{"formula": "ThOsBN", "sg": "P4/nmm", "xc": "r2SCAN, at 300 K with vibrations", "vibrationally corrected r²SCAN volume at room temperature [Å^3/atom]": 14.02}
{"formula": "Na2SeO4", "sg": "Fddd", "case": "temperature: 300", "xc": "r2SCAN", "lattice thermal conductivity along the most conductive direction at room temperature (BTE, r2SCAN) [W/(m·K)]": 2.04, "lattice thermal conductivity along the least conductive direction at room temperature (BTE, r2SCAN) [W/(m·K)]": 1.55, "anisotropy factor κ_lat(max)/κ_lat(min) at room temperature from the BTE with the r2SCAN meta-GGA": 1.32, "isotopically pure average lattice thermal conductivity at room temperature (r2SCAN, BTE) [W/(m·K)]": 1.74, "mean phonon Γ/ω (r2SCAN, 300 K) [%]": 5.7, "proportion of the phonon thermal conductivity due to interband tunnelling at room temperature in r2SCAN [%]": 22}
{"formula": "Rb₂O₂", "sg": "Immm", "xc": "r2SCAN+rVV10 with independent particles and HSE06's gap, where absorption reaches 1 per μm", "remark": "by direct transitions alone, 0.48 eV above the indirect gap", "photon energy at which the absorption coefficient reaches 1 μm⁻¹ [eV]": 3.95}
{"formula": "Cu3Au-type VPt₃", "measured": "VPt3 (I4/mmm): formation enthalpy = -110 kJ/mol (direct synthesis calorimetry at 1473 K)", "xc": "r2SCAN", "E_form [eV/atom]": -0.5}
{"formula": "Cu₂CdBr₄", "sg": "I4̄", "xc": "r2SCAN", "magnetic moment [μ_B/atom]": 0.0}
{"formula": "La₂ThO₄I₂", "sg": "I4/mmm", "xc": "HSE06", "computed energy band gap [eV]": 4.8}
{"formula": "KH₂PO₄", "sg": "I4cm", "measured": "KH2PO4 (I-42d): formation enthalpy = -2.0318 eV/atom (298 K)", "xc": "r2SCAN+rVV10", "E_form [eV/atom]": -2.0}
{"formula": "orthorhombic WP", "xc": "PET-OMAD", "thermal pressure coefficient at room temperature from a machine-learning potential [MPa/K]": 2.94}
{"formula": "ThIrP", "sg": "P6̄m2", "case": "wavelength: 633, thickness: 10", "xc": "PBEsol", "CIELAB b*": -3, "CIELAB chroma C*ab": 6, "solar absorptivity of a planar surface [%]": 50, "visible light transmission (VLT) at 10 nm film thickness [%]": 39, "width of the spectral range with hyperbolic behavior [eV]": 0.00, "polarised reflectance contrast ΔR at 633 nm [points]": 7}
{"formula": "CsHS", "sg": "I4/m", "xc": "HSE06", "computed energy band gap [eV]": 4.6}
{"formula": "Zr₂NSe", "sg": "P6₃/mmc", "xc": "r2SCAN", "calculated density [g/cm3]": 7.13, "signed distance to the hull of all other phases (positive above) [meV per atom]": 92, "E_coh [eV/atom]": 6.33, "total DOS at the Fermi energy [per eV per atom]": 0.38}
{"formula": "LaAlPb", "sg": "I4₁md", "xc": "r2SCAN", "magnetic moment [μ_B/atom]": 0.0}
{"formula": "Tl₂PbSe₂", "sg": "P3̄m1", "xc": "r2SCAN+rVV10", "layer exfoliation energy [meV Å⁻²]": 23.5}
{"formula": "KAlTe₂", "sg": "I4/mcm", "xc": "r2SCAN+rVV10", "orientation-averaged dn/dp [10⁻³ per GPa]": 46.10, "largest stress-optical coefficient [per TPa]": 32.09, "largest longitudinal-mode acousto-optic figure of merit [10⁻¹⁵ s³/kg]": 69.6, "largest Brillouin scattering figure of merit n⁷p²/ρv [10⁻⁹ m² s/kg]": 1367.6}
{"formula": "CaPbTi2O6", "sg": "R3", "case": "wavelength: 1064", "xc": "crystal optics for second-harmonic generation (r2SCAN's bands, shifted to HSE06's gap)", "Poynting-vector walk-off ρ (optimal PM direction, λ = 1064 nm) [degrees]": 2.2, "optical birefringence at 1064 nm": 0.109, "shortest phase-matched second-harmonic wavelength [nm]": 484}
{"formula": "VO₂(OH)", "sg": "Cc", "xc": "HSE06", "computed direct band gap [eV]": 2.51}
{"formula": "RaCuSF", "sg": "P4/nmm", "xc": "r2SCAN+rVV10", "calculated density [g/cm3]": 7.11, "signed distance to the hull of all other phases (positive above) [meV per atom]": 6, "E_coh [eV/atom]": 4.66}
{"formula": "KTeSe", "sg": "C2/c", "xc": "r2SCAN+rVV10", "volume per atom [Å^3/atom]": 36}
{"formula": "β-BeO", "case": "carriers: holes", "xc": "PBEsol, with HSE06's band energies", "hole DOS effective mass from the HSE06 band structure [m_0]": 3.58}
{"formula": "Zr₃Pb", "sg": "I4/mmm", "xc": "r2SCAN", "calculated density [g/cm3]": 8.63, "E_coh [eV/atom]": 5.18, "total DOS at the Fermi energy [per eV per atom]": 0.879}
{"formula": "Ge2S3", "sg": "Cmcm", "xc": "r2SCAN+rVV10 with independent particles and HSE06's gap", "ε∞ (IPA)": 5.78, "spread in the absorption edge across light polarizations [eV]": 0.26, "theoretical maximum solar cell efficiency for a film 500 nm thick [%]": 10.2, "optical absorption coefficient α at 589 nm [per μm]": 0.00}
{"formula": "ZnCN₂", "sg": "Cmc2₁", "xc": "r2SCAN", "E_form [eV/atom]": -0.1}
{"formula": "CaMgGa₆B₂", "sg": "P3m1", "xc": "r2SCAN, from the optical spectrum", "Drude plasma energy ħω_p [eV]": 6.59}
{"formula": "MgCuGa", "sg": "P4/nmm", "xc": "r2SCAN", "calculated density [g/cm3]": 5.26, "E_coh [eV/atom]": 2.95, "total DOS at the Fermi energy [per eV per atom]": 0.375}
{"formula": "BeSi₂As₂", "sg": "I4₁/amd", "xc": "PET-OMat, quasi-harmonic to first order (on a structure that the potential relaxed and DFT didn't)", "direction-averaged linear CTE at room temperature (MLIP) [ppm/K]": 4.0, "linear thermal expansivity α averaged over 300–1000 K with a machine-learned force field [ppm/K]": 5.2, "MLIP-predicted mode-averaged Gruneisen parameter at room temperature": 0.51, "αa(300 K) from a machine-learned interatomic potential [ppm/K]": 2.7, "b-axis CTE at room temperature (ML potential) [ppm/K]": 2.7, "linear thermal expansion coefficient αc at room temperature calculated with a machine learning interatomic potential [ppm/K]": 6.4}
{"formula": "Mg₂Ti₄C₃O₃", "sg": "P3̄m1", "xc": "phonons alone in PBEsol, at 300 K", "electron mean free path at room temperature [nm]": 11.6}
{"formula": "Si₂BAs", "sg": "I4̄2d", "case": "temperature: 300", "xc": "Boltzmann equation in PET-OMAD (on a structure that the potential relaxed and DFT didn't)", "MLIP-BTE ⟨κ_lat⟩ at room temperature [W/(m·K)]": 61.80, "κL along the highest-κL direction (BTE, MLIP, 300 K) [W/(m·K)]": 62.50, "lattice thermal conductivity along the least conductive direction at room temperature (BTE, machine-learned potential) [W/(m·K)]": 60.2, "κph anisotropy ratio (max/min, 300 K, MLFF + BTE)": 1.04, "κL,avg (300 K, isotopically pure, BTE, MLIP) [W/(m·K)]": 63.00, "average fractional linewidth Γ/ω at room temperature from the phonon BTE with an ML potential [%]": 0.3}
{"formula": "BaSrCu₄Ga₂", "sg": "R3̄m", "xc": "r2SCAN+rVV10, from the Fermi surface", "average plasma frequency [eV]": 5.34}
{"formula": "BaIn₄", "sg": "I4/mmm", "xc": "r2SCAN", "solar absorptivity of a planar surface [%]": 37, "Q_LSP (−ε′/ε″) at 633 nm": 0.03, "optical reflectivity at a wavelength of 633 nm [%]": 59, "visible light transmission (VLT) at 10 nm film thickness [%]": 16, "polarised reflectance contrast ΔR at 633 nm [points]": 2}
{"formula": "Na₂Sr₂O₃", "sg": "R3̄m", "xc": "the Wannier-Mott model (on r2SCAN's masses and permittivity)", "exciton binding energy Eb (Wannier–Mott model) [eV]": 0.438, "exciton Bohr radius (Wannier-Mott model) [Å]": 5.1}
{"formula": "CsGeBr₂Cl", "sg": "Cmcm", "case": "gap: G0W0, wavelength: 589, thickness: 500", "xc": "an independent-particle absorption spectrum (r2SCAN+rVV10, shifted to G0W0's gap)", "computed offset of the absorption edge above Eg [eV]": 0.21, "n(589 nm)": 2.09, "optical birefringence at 589 nm": 0.084}
{"formula": "AgHgGaSe₃", "sg": "C2", "xc": "HSE06", "computed energy band gap [eV]": 1.4}